r2SCAN meta-GGA gives MnCo4Ga5 [P4/mmm] a modulus of rigidity of 75 GPa and an E of 194 GPa.
r2SCAN+U predicts that Mg2VO3 [Immm] has a modulus of rigidity of 126 GPa and an E of 305 GPa.
r2SCAN meta-GGA predicts that Sc2Mg [Cmcm] has a modulus of rigidity of 26 GPa and an E of 66 GPa.
r2SCAN+U predicts that BaCaFe4O7 [Cc] has a modulus of rigidity of 32 GPa and an E of 87 GPa.
r2SCAN meta-GGA predicts that cubic pyrochlore scandium pyrogermanate has a modulus of rigidity of 136.8 GPa and an E of 344 GPa.
r2SCAN+U predicts that calcite-type VBO3 [R-3c] has a modulus of rigidity of 96 GPa and an E of 250 GPa.
DFT-LDA predicts that Ti3RhC2 [P63/mmc] has a modulus of rigidity of 104 GPa and an E of 272 GPa.
r2SCAN meta-GGA predicts that rock salt boron nitride has a modulus of rigidity of 326 GPa and an E of 768 GPa. In experiments on BN (zincblende, F-43m), the shear modulus is 399 GPa (single crystal, Brillouin scattering). In experiments on BN (α, P63/mmc), the Young's modulus is 33.73 GPa (ceramic, 298 K, hot-pressed, perpendicular to pressing direction).
r2SCAN meta-GGA predicts that MnNiAl2 [P4/mmm] has a modulus of rigidity of 77 GPa and an E of 188 GPa.
r2SCAN+U gives orthorhombic Nd2NiO4 [Cmce] a modulus of rigidity of 74.5 GPa and an E of 193 GPa.
r2SCAN meta-GGA predicts that LiBF4 (lithium tetrafluoroborate) [P3121] has a modulus of rigidity of 6 GPa and an E of 16 GPa.
r2SCAN meta-GGA gives Sc5Te2 [Cmcm] a modulus of rigidity of 33 GPa and an E of 85 GPa.